GeSi$_2$O$_6$ in C222, +1.2% isotropic strain within the (001) plane; PBE; calculated E$_{gap}$: 4.61 eV
tetragonal hafnium(IV) oxide; PBE0; calculated E$_{gap}$: 7.05 eV [experiment: HfO2 (monoclinic, P21/c): band gap = 5.7 eV]
MgCdHg$_2$Te$_4$ (magnesium cadmium mercury telluride) in Pmm2; HSE06@PBE; calculated E$_{gap}$: 0.98 eV
intermetallic MoMnAl in I4mm; optB88-vdW; calculated E$_{gap}$: 0.00 eV
MnVO$_4$ (manganese vanadium oxide) in Cmcm, uniaxial strain ∥ [100]: -3%; LDA; calculated E$_{gap}$: 0.00 eV
Ta$_5$W$_2$C$_7$ (tantalum tungsten carbide) in R$\bar{3}$m, under an applied pressure of 10 GPa; PBE; calculated E$_{gap}$: 0.00 eV
delta-gallium monoselenide in P6$_3$mc, +2.4% isotropic strain within the (0001) plane; PBE+D4; calculated E$_{gap}$: 0.25 eV [experiment: GaSe (P63mc): band gap = 2.3 eV (film, 3 layers, 77 K, scanning tunnelling spectroscopy)]
WMoTe$_4$ (tungsten molybdenum telluride) in P$\bar{6}$m2, -1.5% equibiaxial strain in (0001), other strain components zero; HSE06@PBE; calculated E$_{gap}$: 1.04 eV
Au$_2$BiGaO$_4$ (gold bismuth gallium oxide) in P$\bar{3}$m1; LDA; calculated E$_{gap}$: 0.18 eV
GeSi3O8 in P3; LDA; calculated E$_{gap}$: 4.59 eV
γ-trisilicon tetranitride; HSE03; calculated E$_{gap}$: 4.49 eV [experiment: band gap = 4.8 eV (c (cubic))]
cubic Ba2BiTaO6 in Fm-3m; HSE06@PBE; calculated E$_{gap}$: 3.86 eV [experiment: Ba2BiTaO6 (R-3): band gap = 3.2 eV (film, 40 nm, optical absorption)]
rock-salt silver monochloride in Fm$\bar{3}$m, keeping the NaCl lattice; HSE06@PBE; calculated E$_{gap}$: 2.36 eV [experiment: unstrained AgCl (NaCl structure, Fm-3m): band gap = 3.25 eV (indirect, at low temperature)]
TiSi$_2$TaC$_4$ in P3m1; PBE; calculated E$_{gap}$: 0.00 eV
CsRbSnF$_6$ (cesium rubidium tin fluoride) in P$\bar{3}$m1, P$\bar{3}$m1 atomic arrangement with 100% mixed pairs; HSE06@PBE; calculated E$_{gap}$: 7.82 eV
Ga$_6$Se$_5$S in Cm; r2SCAN+D4; calculated E$_{gap}$: 1.41 eV
CdHgSSe in Pmm2; LAK; calculated E$_{gap}$: 0.45 eV
Ta3NbO10 in Pm; HSE06; calculated E$_{gap}$: 4.36 eV
W2MoO9 in P-3m1, -1.6% uniaxial strain along [0001]; HSE06@PBE; calculated E$_{gap}$: 1.93 eV
Fe2CoPd2 in I4mm, on the lattice of Fe2CoNi2; r²SCAN; calculated E$_{gap}$: 0.00 eV
CsGaOS in Pmm2; PBE (remark: doubtful: the gap is so narrow that the bands may be crossed or inverted); calculated E$_{gap}$: 0.12 eV
TeSe$_{11}$ in C2, +2.4% isotropic strain within the (001) plane; LDA; calculated E$_{gap}$: 0.45 eV
In$_4$Te$_2$SeS in P3m1, -1.5% isotropic strain within the (0001) plane; PBE0; calculated E$_{gap}$: 1.57 eV
intermetallic Tb$_3$Al in Pm$\bar{3}$m, uniaxial strain ∥ [111]: +2%; PBE; calculated E$_{gap}$: 0.00 eV